Computed values

Within CHGNet 0.3.0 (machine-learned potential), Cu4AlInS6 [Cm] (+2% uniaxial strain along [001]) is found to have a strain-induced change in total energy of 0.943 meV/atom and an axial stress under uniaxial loading (tensile positive) of 0.786 GPa.
cubic V3GaC [Pm-3m, cubic] (cell parameters taken from Ti3GaC) was studied in r2SCAN+SOC, where its electronic density of states near the Fermi level (within about 0.2 eV) equals 0.725 states/eV per atom, its largest local magnetic moment (spin contribution) equals 1.458 μB and its maximum absolute site-resolved orbital moment m_orb equals 0.031 μB.
Within r2SCAN, cubic FeH3 [Pm-3m, cubic] is found to have an electronic density of states near the Fermi level (within about 0.2 eV) of 0.434 states/eV per atom, a mean magnitude of the group velocity on the Fermi surface of 3.567 10⁵ m/s, a spin polarisation of the electronic states near the Fermi level of -79.25 %, a Hill-averaged shear modulus GH of 146.3 GPa, an aggregate Young's modulus Y (VRH) of 360.2 GPa and an elastic stiffness c11 of 459.1 GPa.
Within HSE06, rhombohedral Be3HgZn3Se7 [R3m, rhombohedral] is found to have a theoretical density of 5.459 g cm⁻³, an average distance from each atom to its closest neighbor of 2.327 Å, a cell length a of 3.895 Å, a c-axis length of 67.83 Å and a mean distance between the Se site and its first-shell neighbors of 2.381 Å.
Within PBEsol, cubic Cu7Pb [Fm-3m, cubic] is found to have an E_form of 0.17 eV/atom.
Sr2CN2H2 [P-3m1] was studied in RPA@r2SCAN, where its E_form equals -0.76 eV/atom.
TlBiCl6 [R-3m] was studied in BEEF-vdW, where its computed band gap Eg equals 0.46 eV.
Within MACE-MPA-0+D3(BJ) (machine-learned potential), triclinic C24H18NPS [P-1, triclinic] (under an applied pressure of 1 GPa) is found to have a V/N of 10.0 Å³/atom. Experimentally, C24H18NPS (P-1) at ambient pressure has a volume of 10.67 Å³/atom (293 K, diffraction).
triclinic C18H4Br4N4S4 [P-1, triclinic] was studied in rVV10, where its bulk elastic modulus equals 19 GPa.
trigonal TiZrVS6 [P3m1, trigonal] (cell parameters taken from HfZrVS6) was studied in r2SCAN+rVV10, where its computed band gap Eg equals 0.00 eV.
Within PBEsol, tetragonal Cu2AlBSe4 [I-4, tetragonal] is found to have a V/N of 18.9 Å³/atom.
Ta11W [Cmmm] (+4.5% biaxial strain in the (001) plane, other dimensions held) was studied in PBEsol, where its computed band gap Eg equals 0.00 eV.
rhombohedral ZrSn2S6 [R-3, rhombohedral] was studied in MS1 (remark: doubtful: it includes the strain energy of another functional's geometry), where its E_form equals -0.75 eV/atom.
Within rev-vdW-DF2, Ag2SnCl6 [R-3] is found to have a bulk elastic modulus of 19 GPa.
Within rev-vdW-DF2, WPt2S3Se3 [Cm] is found to have a V/N of 19.7 Å³/atom.
trigonal Ni2Cu7Sn3 [P3m1, trigonal] (under an applied pressure of 5 GPa) was studied in r2SCAN, where its relative volume change equals -3.183 %.